TiCsBr3 (P63/mmc) by SevenNet-l3i5 (machine-learned potential) → mean atomic volume 33.0 Å³ per atom [measured: volume 32.27 Å³/atom (diffraction)]
InGaAl4N6 (Cm) by PET-MAD-S 1.6 (machine-learned potential) → bulk modulus K 189 GPa
Y3Na3Se5S (Cm) by r2SCAN meta-GGA (remark: without LO-TO splitting) → highest-frequency Γ mode without LO–TO splitting 244 cm-1
Pt3Zn3Si2 (Pmmm), P = 4 GPa by DFT (PBEsol) → calculated energy band gap 0.00 eV
ZrO2 (P42/nmc), +1.2% biaxial strain in the (001) plane by DFT (PBEsol) → εzz (z normal to the (001) plane) -0.472 %
PbMg4SiO8 (F-43m) by DFT (PBEsol) → crystal density 5.075 g cm⁻³, mean distance to the closest neighbouring atom 1.895 Å, unit-cell parameter a 8.447 Å, avg. NN distance at the Pb site (4 neighbors) 2.026 Å
WMo3S8 (Pmm2), +1.5% biaxial strain in the (010) plane by r2SCAN+D3(BJ) → calculated lowest direct bandgap 1.378 eV
In2SeS (R3m) by r2SCAN+rVV10 → mean atomic volume 27.9 Å³ per atom